At the rev-vdW-DF2 level, ThBiTe (space group P4/nmm) shows a net magnetization of 0.00 Bohr magnetons per atom.
According to HSE06, AgInSiTe4 (space group I-4) has a calculated minimum direct band gap of 1.86 eV.
At the r2SCAN, harmonic level, LiN (space group P4/mbm) shows a lowest Γ-point optical phonon frequency (r2SCAN, negative if imaginary) of 128 cm-1, a highest zone-centre mode frequency from r²SCAN, neglecting LO–TO splitting of 1559 cm-1, a DFT (r2SCAN) frequency of the lowest-lying period-doubling lattice mode (imaginary taken as negative) of -125 cm-1, a largest-magnitude imaginary frequency in the r2SCAN phonon spectrum (shown as negative, 0 if none) of -125 cm-1 and a highest phonon frequency calculated with r2SCAN of 1559 cm-1.
At the r2SCAN+rVV10 level, LuCI (space group C2/m) shows a theoretical density of 7.57 g/cm³, an E_compound − E_competing phases of 1 meV atom⁻¹, an E_coh of 5.56 eV/atom and a N(E_F) of 0.32 per eV per atom.
According to PBEsol, from the optical spectrum, NiTiNa2H6 (space group P4/mmm) (wavelength: 1064, thickness: 10) has an ω_p,intra of 3.90 eV.
At the HSE06 level, K4HgSb2 (space group R-3m) shows a net magnetization of 0.00 Bohr magnetons per atom.
According to HSE06, HBO2 (space group P2_1) has a calculated band gap of 9.29 eV.
At the linear response in r2SCAN level, BaIrSi3 (space group I4mm) shows an electron-phonon coupling strength of 0.48.
At the PBE level, NaBiF4 (space group P4/mmm) shows a net magnetization of 0.00 Bohr magnetons per atom.
According to PBEsol, AlB2 (space group P6/mmm) has a V/N of 8.5 A^3/atom.
According to r2SCAN, Ca2Cu6As5 (space group I4/mmm) has a formation energy from the elements of -0.43 eV/atom.
At the HSE06 level, GaCs2F5 (space group P4/mmm) shows a calculated band gap of 7.69 eV.
In the lab, AlKO2 (cubic, Fd-3m) shows a refractive index of 1.603 (single crystal, at 589 nm). According to r2SCAN+rVV10 with independent particles and HSE06's gap, at long wavelengths, AlKO2 (space group P4_12_12) (gap: HSE06, wavelength: 589, thickness: 500) has a n(0) (IPA) of 1.59 and a static birefringence Δn (IPA) of 0.002.
In the lab, InCsTe2 (C2/c) shows a volume of 42.56 Å³/atom (293 K, diffraction). At the r2SCAN level, InCsTe2 (space group I-4m2) shows a V/N of 40.7 A^3/atom.
According to r2SCAN+rVV10, Th3Li2K3P4 (space group P-3m1) has a net magnetization of 0.00 Bohr magnetons per atom.
At the r2SCAN+rVV10 level, InHg (space group P-3m1) shows a net magnetization of 0.00 Bohr magnetons per atom.
According to r2SCAN, MgLi6Br6Cl2 (space group Fm-3m) has a net magnetization of 0.00 Bohr magnetons per atom.
In experiments on NbB (δ, orthorhombic, Cmcm), the density is 7.57 g/cm³ (theoretical density). At the r2SCAN level, NbB (space group Fm-3m) shows a theoretical density of 7.03 g/cm³, an E_compound − E_competing phases of 171 meV atom⁻¹, an E_coh of 6.97 eV/atom and a N(E_F) of 0.19 per eV per atom.
In experiments on IrO2 (P42/mnm), the volume is 10.68 Å³/atom (diffraction). At the r2SCAN level, IrO2 (space group P-3m1) (spin polarisation off) shows a V/N of 12.1 A^3/atom.
According to r2SCAN, SrTe2Br (space group Cmcm) has a formation energy from the elements of -1.36 eV/atom.
At the scattering in proportion to the density of states in PBEsol with spin-orbit coupling level, α-GaGeTe (temperature: 600) shows a Seebeck coefficient α (no doping, 600 K, 1/τ ∝ DOS) of -61 uV/K.
According to DD-r2SCANH with spin-orbit coupling, Sb2TeS2 (space group P2_1/c) has a calculated band gap of 1.50 eV.
According to r2SCAN+rVV10, BaB2Se4 (space group I4/m) has a V/N of 23.3 A^3/atom.
At the r2SCAN level, zircon-type VLaO4 shows a r2SCAN-calculated ε_inf of 3.91.